Simulation summary

Crystal, Space group, System, experiment, Theory, Remark, Result
Zr2TaRu6Al3, Cmmm, -, -, DFT-PBEsol, -, theoretical band gap 0.00 eV
Ge2Nb2O7, C2/m, -, -, DFT-r2SCAN, -, hole mass (harmonic mean over directions) 1.192 m_e
Ni2Ge, P63/mmc, -0.5% biaxial strain in the (11-20) plane, -, PET-OMat-S (machine-learned potential), -, "energy relative to the unstrained cell 0.388 meV/atom; mean in-plane stress, positive in tension -1.084 GPa"
CuGaTeS, Cc, -, -, DFT-HSE06, -, theoretical band gap 1.64 eV
Mg2Zn2S3Te, P3m1, -, -, GW (G0W0 from HSE06), -, theoretical band gap 1.89 eV
CdZn4S3Te2, R3m, "+1.5% biaxial strain in the (11-20) plane, other dimensions held", -, Stillinger-Weber (force field), -, "energy relative to the unstrained cell 6.427 meV/atom; mean in-plane stress, positive in tension 2.700 GPa"
AcGaF6, R-3m, -, -, DFT-HSE06, without LO-TO splitting, highest zone-center phonon 581 cm-1
BaSrF2, R-3m, "+3% biaxial strain in the (0001) plane, other dimensions held", -, BLYP, without LO-TO splitting, highest zone-center phonon 261 cm-1
ZrAgZn2, Fm-3m, -, -, DFT-PBEsol, without LO-TO splitting, highest zone-center phonon 215 cm-1
RhCu4Al5, P4/m, -, -, DFT-r2SCAN, -, volume 13.0 Å³/atom
Hf2Se3Te, Cm, at 2 GPa, -, DFT-r2SCAN, doubtful: the gap is so narrow that the bands may be crossed or inverted, theoretical band gap 0.05 eV
CsRbHOCl, P1, -, -, r2SCAN+D3(BJ), without LO-TO splitting, highest zone-center phonon 3773 cm-1
MgZn3S3Se, R3m, -, -, RS-DDH, -, theoretical smallest direct gap 3.115 eV
Ag2GeTe3, Imm2, on the lattice of Ag2SiTe3, unstrained Ag2GeTe3 (phase not stated): band gap 0.25 eV (electrical), DFT-HSE06, -, theoretical band gap 0.00 eV
Ba3Sc2ZrS5O4, P1, -, -, DFT-PBEsol, -, formation energy -2.47 eV/atom
Mo6RhCu, Pm-3, -, -, MACE-MPA-0 (machine-learned potential), -, formation energy 0.04 eV/atom
Ta3NbV2C6, P4mm, -, -, OFR2, -, formation energy -0.63 eV/atom
Hf2SnPbO8, C2, -, -, rev-vdW-DF2, -, formation energy -2.56 eV/atom
RuCu4Al3, P3m1, -, -, DFT-PBEsol, -, volume 13.1 Å³/atom
ZrAgSn, I4mm, -, -, DFT (LDA), -, formation energy -0.20 eV/atom
RbSnSb, P3m1, -, -, PBEsol+D3, doubtful: the gap is so narrow that the bands may be inverted, hole mass (harmonic mean over directions) 0.179 m_e
Sr4PbTe5, I4/m, -, -, DFT-PBEsol, -, electron effective mass 0.20 m_e
MgTe, Fm-3m, -, MgTe (F-43m): band gap 3.6 eV, PBEsol0, -, theoretical band gap 1.65 eV
MgGeZn2O4, Pmm2, -, -, B1WC, -, theoretical smallest direct gap 3.372 eV